DFT results

Compound; Space group; System; Theory; Remark; Result; observed
KSmSe2; R-3m; -2% uniaxial strain along [11-20]; PET-OMat-S (machine-learned potential); -; "strain energy Es 2.371 meV/atom; axial stress under uniaxial loading (tensile positive) -1.223 GPa"; -
Y2NiAl4Ge2; I4/mmm; -1.2% biaxial strain in the (110) plane; r²SCAN; -; "lattice parameter a 4.116 Å; c 19.07 Å; ρ 5.033 g/cc; nearest-neighbor distance averaged over all atoms 2.601 Å; shortest bond length from Al to its first coordination sphere 2.426 Å; distance from aluminum to the furthest atom in its first coordination sphere 3.062 Å"; unstrained Y2NiAl4Ge2 (I4/mmm): a = 4.137 Å (polycrystal, powder XRD)
VTaSe₄; P2/m, monoclinic; -; PBEsol+DMFT; -; "long-time d-shell moment in the paramagnet (maximum over sites) 1.241 Bohr magnetons; largest instantaneous d-shell moment m_inst 2.144 Bohr magnetons; quasiparticle mass renormalisation 2.084"; -
NiSe₂ (nickel diselenide); R3̄m, rhombohedral; using the NiS₂ cell parameters; r2SCAN-L; -; "DOS within ~0.2 eV of EF 0.590 states/eV per atom; Fermi velocity averaged over the Fermi surface 4.061 10⁵ m/s"; -
Zn₂Fe₅Si; Cmmm, orthorhombic; -; GGA-PBEsol; not the ground state; formation energy -0.11 eV/atom; -
NiAgS₂; P6₃/mmc, hexagonal; +2.25% biaxial strain parallel to (0001); r²SCAN; -; "DOS within ~0.2 eV of EF 0.702 states/eV per atom; strain energy Es 7.502 meV/atom; average of the two in-plane principal stresses (tension taken as positive) 3.048 GPa"; -
Sr3Pd3Ga2Sn; Imm2; -; SevenNet-l3i5 (machine-learned potential); -; energy relative to the ordered Amm2 structure -1.923 meV/atom; -
InAg₂NaCl₆; R3, rhombohedral; -; r²SCAN; -; calculated min. direct gap 2.446 eV; -